Calculated properties

In4TeSe2S [R3m, No. 160] by PBE+D3(BJ) => volume 29.9 Å3/atom
Sb4GaVSe10 [Cm, No. 8] by PET-MAD-S 1.6 (machine-learned potential) => volume 28.9 Å3/atom
TiCrN2 [P2/m, No. 10] by MACE-MPA-0 (machine-learned potential) => volume 8.9 Å3/atom
AlBSb2 [Pmma, No. 51] by DFT-LDA (remark: doubtful: it relaxed to a cell whose proportions differ from the given one's by over 8%) => volume 22.5 Å3/atom
rhombohedral graphite (carbon) [R-3m, No. 166], starting from R-3m structure 1 by GFN1-xTB (tight binding) => volume 8.6 Å3/atom; vs lab value: volume 8.74 Å³/atom (diffraction)
arsenic trichloride [P2_12_12_1, No. 19], ε_[001] = -1%, uniaxial by r2SCAN+D3(BJ) => volume 27.5 Å3/atom
LiBiO2 [P4mm, No. 99], under biaxial strain of +4.5% in the (100) plane by MACE-MPA-0+D3(BJ) (machine-learned potential) => volume 14.7 Å3/atom; vs lab value: unstrained LiBiO2 (Ibam): volume 14.51 Å³/atom (diffraction)
Ta2WMoSi8 [Cmm2, No. 35], under biaxial strain of -1% in the (100) plane by GGA-PBE => volume 14.0 Å3/atom
2H-tungsten diselenide by optB88-vdW => volume 21.4 Å3/atom; vs lab value: volume 20.26 Å³/atom (diffraction)
AgLiCl2 [R-3m, No. 166] by GGA-PBE => volume 19.8 Å3/atom
Sn3S5Se [P3m1, No. 156], under biaxial strain of -2.25% in the (0001) plane by PBE+D3(BJ) => volume 22.4 Å3/atom
Li3V3NbO8 [C2/m, No. 12] by PET-OMat-S (machine-learned potential) => volume 10.7 Å3/atom
Mg3Se2S [Cmc2_1, No. 36], under biaxial strain of +0.5% in the (010) plane by GGA-PBEsol => volume 25.0 Å3/atom
GeSnSSe [R3m] by DFT-LDA => volume 22.3 Å3/atom
YScN2 [P4/mmm, No. 123] by GGA-PBE => volume 13.3 Å3/atom
hafnium monosilicide [Cmmm, No. 65] by GGA-PBEsol => volume 17.1 Å3/atom; vs lab value: HfSi (Pnma): volume 16.97 Å³/atom (diffraction)